copper metavanadate (CuV₂O₆) (P-1, #2) by DFT-HSE06 → free path beyond which half of the heat is carried at 300 K by the Boltzmann equation in HSE06 4.8 nm, share of the heat-carrying phonons' scattering that is by four-phonon collisions at 300 K by the Boltzmann equation in HSE06 22.6 %
BaCu₂GeS₄ (P3₁21, #152) by DFT-HSE06 → calculated band gap 2.42 eV; vs experiment: band gap 2.47 eV (powder)
Zn₃SeS₂ (Cc, #9), temperature: 300 by DFT-PBEsol → lattice thermal conductivity along c at 300 K by the Boltzmann equation in PBEsol 18.56 W/(m K)
strontium azide (Sr(N₃)₂) (Fddd, #70), (0 1 1) facet by DFT-r2SCAN → ionization energy 6.50 eV